Calculated properties

Crystal & Symmetry & System & Theory & Remark & Result & observed \\
\hline
Zn$_5$MgS$_4$Se$_2$ & P3m1 & neutral V$_{\mathrm{S}}$ (site 2 of 4), supercell of 36 atoms & HSE06 hybrid DFT & - & calculated width of the largest electronic gap close to E$_F$ 2.561 eV; calculated electronic gap between occupied and empty levels 2.561 eV & - \\
galena (PbS) & Fm-3m & Cu substituting for Pb, 6.25% Cu & HSE06 hybrid DFT & - & calculated width of the largest electronic gap close to E$_F$ 0.709 eV; calculated electronic gap between occupied and empty levels 0.000 eV & undoped PbS (Fm-3m): band gap = 0.42 eV (300 K) \\
NaCsSe & P4/nmm & Cd$_{\mathrm{Na}}$, 1-in-8 replacement & HSE06 hybrid DFT & - & calculated width of the largest electronic gap close to E$_F$ 2.306 eV; calculated electronic gap between occupied and empty levels 0.000 eV & - \\
As$_2$S$_2$Se & - & 2D slab & DFT (PBEsol) & - & calculated width of the largest electronic gap close to E$_F$ 1.943 eV; calculated electronic gap between occupied and empty levels 1.943 eV & - \\
Zn$_5$MgS$_5$Se & Pm & neutral V$_{\mathrm{S}}$ (site 2 of 5), supercell of 24 atoms & r²SCAN+D4 & - & calculated width of the largest electronic gap close to E$_F$ 1.897 eV; calculated electronic gap between occupied and empty levels 1.897 eV & - \\
InVSbF$_6$ & P3 & - & vdW-DF & - & calculated width of the largest electronic gap close to E$_F$ 0.918 eV; calculated electronic gap between occupied and empty levels 0.918 eV & - \\
ordered In$_{0.125}$Ga$_{0.625}$Al$_{0.25}$N & C222 & neutral H$_{\mathrm{i}}$, supercell of 32 atoms & r²SCAN+SOC & - & calculated width of the largest electronic gap close to E$_F$ 2.183 eV; calculated electronic gap between occupied and empty levels 0.000 eV & - \\
AuNa$_3$K$_2$O$_4$ & C2/m & - & HSE06 hybrid DFT & - & calculated width of the largest electronic gap close to E$_F$ 3.275 eV; calculated electronic gap between occupied and empty levels 3.275 eV & - \\
ordered In$_{0.5}$Ga$_{0.5}$Se$_{0.25}$Te$_{0.75}$ & P3m1 & neutral Ga$_{\mathrm{In}}$ (site 2 of 2), supercell of 32 atoms & HSE06+D3(BJ) & - & calculated width of the largest electronic gap close to E$_F$ 0.473 eV; calculated electronic gap between occupied and empty levels 0.473 eV & - \\
HfSc$_6$MgO$_{12}$ & C2 & - & DD-RSH-CAM & - & calculated width of the largest electronic gap close to E$_F$ 6.905 eV; calculated electronic gap between occupied and empty levels 6.905 eV & - \\
beta-AlAgO$_2$ & - & Pb$_{\mathrm{Al}}$, 1-in-8 replacement & HSE06 hybrid DFT & - & calculated width of the largest electronic gap close to E$_F$ 1.609 eV; calculated electronic gap between occupied and empty levels 0.000 eV & undoped AlAgO2 (orthorhombic β, Pna21): band gap = 2.95 eV \\
Sr2ScO3Cl & P4/nmm & neutral Cu interstitial, 28-atom cell & TASK & - & calculated width of the largest electronic gap close to E$_F$ 2.494 eV; calculated electronic gap between occupied and empty levels 1.147 eV & - \\
PdLa$_2$O$_2$ & I4/mmm & - & optB88-vdW & - & calculated width of the largest electronic gap close to E$_F$ 0.553 eV; calculated electronic gap between occupied and empty levels 0.553 eV & - \\
TiMg$_2$SiN$_4$ & Pmn2$_1$ & - & r²SCAN+rVV10 & - & calculated width of the largest electronic gap close to E$_F$ 3.098 eV; calculated electronic gap between occupied and empty levels 3.098 eV & - \\
Sc2GaAl5N8 & Cm & neutral Al vacancy (site 2 of 4), 64-atom cell & HSE06 hybrid DFT & - & calculated width of the largest electronic gap close to E$_F$ 2.098 eV; calculated electronic gap between occupied and empty levels 1.408 eV; cell spin magnetic moment 3 μ_B; maximum atom-resolved spin moment 0.648 μ_B & - \\
ordered AlSCl$_{0.5}$Br$_{0.5}$ & Cm & neutral V$_{\mathrm{Br}}$, supercell of 36 atoms & HSE06+D3 & - & calculated width of the largest electronic gap close to E$_F$ 2.231 eV; calculated electronic gap between occupied and empty levels 2.231 eV; cell spin magnetic moment 1 μ_B; maximum atom-resolved spin moment 0.238 μ_B & - \\
GaBNP & - & 2D slab & HSE06 hybrid DFT & - & calculated width of the largest electronic gap close to E$_F$ 2.231 eV; calculated electronic gap between occupied and empty levels 2.231 eV & - \\
Zn$_3$NaKO$_4$ & Cm & neutral Na$_{\mathrm{Zn}}$ (site 2 of 3), supercell of 27 atoms & LC-ωPBE & doubtful & calculated width of the largest electronic gap close to E$_F$ 5.981 eV; calculated electronic gap between occupied and empty levels 5.981 eV & - \\
Al$_6$P$_5$As & C222 & - & MS1 & - & calculated width of the largest electronic gap close to E$_F$ 1.988 eV; calculated electronic gap between occupied and empty levels 1.988 eV & - \\
AlCuCl$_4$ & I-4 & - & r2SCAN meta-GGA & - & calculated width of the largest electronic gap close to E$_F$ 3.215 eV; calculated electronic gap between occupied and empty levels 3.215 eV & AlCuCl4 (P-42c): optical gap = 4.3 eV (powder, diffuse reflectance edge) \\
HgZnTe2 & P2 & Cd substituting for Zn (site 2 of 2), 1 in 6 & HISS & - & calculated width of the largest electronic gap close to E$_F$ 1.285 eV; calculated electronic gap between occupied and empty levels 1.285 eV & - \\
elpasolite CuNaK$_2$F$_6$ & - & Hg$_{\mathrm{Cu}}$, 1-in-4 replacement & HSE06 hybrid DFT & - & calculated width of the largest electronic gap close to E$_F$ 3.464 eV; calculated electronic gap between occupied and empty levels 0.997 eV; cell spin magnetic moment 7 μ_B; maximum atom-resolved spin moment 1.210 μ_B & - \\
SnSi$_2$N$_4$ & Cc & O$_{\mathrm{N}}$ (site 2 of 4), 1-in-16 replacement & PBE0 & doubtful & calculated width of the largest electronic gap close to E$_F$ 1.647 eV & - \\
ordered Cs$_{0.5}$Rb$_{0.5}$NaSe & P4mm & neutral Na$_{\mathrm{Rb}}$, supercell of 24 atoms & r2SCAN meta-GGA & - & calculated width of the largest electronic gap close to E$_F$ 2.393 eV; calculated electronic gap between occupied and empty levels 2.393 eV & - \\